Computed values

When an ultrathin sheet of SnSSe (#156) (3 monolayers) is calculated with DFT (LDA), the calculated E_gap is 0.58 eV. Experiment gives SnSSe (alloy, P-3m1) a band gap of 1.59 eV (nanostructure, diffuse reflectance).